## Ga23SbB8N32 (P1, triclinic)
HSE results
calculated band gap: 2.12 eV

## tetra-auricupride (CuAu)
r²SCAN results
formation energy: -0.06 eV/atom
measured: formation enthalpy -0.0932 eV per atom (at 320 K, by liquid tin solution calorimetry)